Computed values

With r2SCAN+rVV10, we obtain for NaCrTe2 [P-3m1] (remark: the magnetic order is undecided) a magnetic moment of 0.00 μB per atom. Experimentally, it has a saturation moment per atom of 0.65 μB (single crystal, in a saturating field, 2 K, SQUID magnetometry).

Calculations on Np2SnO2 [I4/mmm] with PBE yield a magnetic moment of 1.42 μB per atom.

Calculations on MgTi3Ni2B4 [Pmmm] with PBE yield a formation energy of -0.74 eV/atom.

With HSE06, we obtain for BaCa2Sb2 [I4/mmm] a calculated min. direct gap of 0.61 eV.

With PBEsol+DMFT at 600 K, we obtain for NaLiFe2O4 [Imma] (double counting: following, kelvin: 600) a magnetic-ion share of the DMFT DOS at the gap edge where that share is smaller (0 if gapless or if a wide band sets the gap) of 39 %.

With PBE, we obtain for Ti4Mo2Al3 [P-31m] a compression modulus of 144 GPa.

Calculations on Mg3MoRhH15 [R3] (no spin) with r²SCAN yield a V/N of 8.4 A^3/atom.

Calculations on K3NaF4 [Pm-3m] with HSE06 yield a calculated min. direct gap of 7.74 eV, a ρ of 2.49 g/cm3 and an E_compound − E_competing phases of 54 meV/atom.

Calculations on Mg2ZnN2 [C2/c] with DD-r2SCANH with spin-orbit coupling yield a calculated VBM–CBM gap of 2.56 eV.

Calculations on Cr2O4(IO3) [P1] with r2SCAN+rVV10 yield a maximum local moment m_max of 2.23 Bohr magnetons, a volume magnetization μ_0M of 0.00 T and an E(lowest non-FM order) − E(FM) of -8.6 meV per magnetic atom.

With HSE06, we obtain for Lu2HfO5 [Cc] a calculated min. direct gap of 6.26 eV.

Calculations on Ca2NiH5 [Pmn21] with a study of an altermagnet's splitting in HSE06 (with r2SCAN's k-mesh correction) (remark: from a coarse k-mesh) yield an average altermagnetic spin splitting (HSE06) of 0.032 eV.

Calculations on Sr4SbI5 [Cmmm] with r2SCAN+rVV10 yield a weight loss as iodine in the first decomposition step of 22.9 %.

With r2SCAN+U, we obtain for Li6CuFe2O10 [P-1] a formation energy of -1.41 eV/atom.

Calculations on Sr9FeO10 [C2/m] with r2SCAN+U yield a maximum local moment m_max of 3.10 Bohr magnetons, a volume magnetization μ_0M of 0.00 T and an E(lowest non-FM order) − E(FM) of -15.7 meV per magnetic atom.

Calculations on NiIn2Te4 [I4/m] with r²SCAN yield a calculated min. direct gap of 1.13 eV.

With HSE06+D3, we obtain for NaPd2O3 [R-3m] a V/N of 13.9 A^3/atom.

Calculations on Mn2Rh4Se3S5 [R3m] with r²SCAN yield a ρ of 5.75 g/cm3, an E_compound − E_competing phases of 19 meV/atom and a cohesive energy E_c of 4.32 eV/atom.

With r²SCAN, we obtain for TlFeS2 [C2/m] a maximum local moment m_max of 3.18 Bohr magnetons, a volume magnetization μ_0M of 0.00 T and an E(lowest non-FM order) − E(FM) of -567 meV per magnetic atom. Experimentally, TlFeS2 (C2/m) has an ordered moment of 1.85 μB (powder, for Fe, neutron diffraction).

With r2SCAN+rVV10, we obtain for CrO(OH) [Pca21] a maximum local moment m_max of 2.36 Bohr magnetons, a volume magnetization μ_0M of 0.00 T and an E(lowest non-FM order) − E(FM) of -14 meV per magnetic atom.

Calculations on PaSiO4 [I41/amd] with r²SCAN yield a calculated VBM–CBM gap of 0.00 eV.

Calculations on Li4Fe4MoO10 [C2/m] with r2SCAN+U yield a V/N of 9.7 A^3/atom.

With r2SCAN+U, we obtain for Cs2CaCrF6 [I4/mmm] a calculated min. direct gap of 2.57 eV.

With r²SCAN, we obtain for Hf3Cd [R3m] a V/N of 22.1 A^3/atom.